First-principles data

| crystal | space group | functional | energy of formation [eV per atom] | measured |
|---|---|---|---|---|
| monoclinic TlSO2Cl | #4 | DFT-HSE06 | -1.0 | - |
| tetragonal CaSc2Ge2 | #139 | DFT-r2SCAN | -0.7 | - |
| trigonal RbIrF7 | #149 | DFT-r2SCAN | -1.9 | - |
| tetragonal CrTiTaO6 | #102 | DFT-PBE | -2.7 | - |
| KScHfO4 | Pmma | DFT-r2SCAN | -3.3 | - |
| triclinic Au2ReBr6 | #2 | r2SCAN+rVV10 | -0.2 | - |
| clinopyroxene magnesium metagermanate | - | DFT-PBE | -2.1 | MgGeO3 (phase not stated): formation enthalpy -1208.3 kJ/mol (298 K) |
| Li6PdBr6Cl2 | Fm-3m | DFT-r2SCAN | -1.5 | - |
| K2Nb3Tc3Te6 | P-6 | r2SCAN+rVV10 | -0.7 | - |
| orthorhombic GaAlN2 | #26 | DFT-PBE | -0.9 | - |
| orthorhombic CsBaCl3 | #74 | r2SCAN+rVV10 | -2.7 | - |
| rhombohedral Na2TcI6 | #148 | r2SCAN+rVV10 | -0.7 | - |
| cubic Ni2ZnAl | #225 | DFT-PBE | -0.4 | - |
| Ca2CdSb2 | Cmc21 | r2SCAN+rVV10 | -1.0 | - |
| Fe3CrO6 | Cc | r2SCAN+U | -1.8 | - |
| Tb2O2S | P-3m1 | DFT-r2SCAN | -3.5 | formation enthalpy -1763 kJ/mol (powder, average of compiled experimental values) |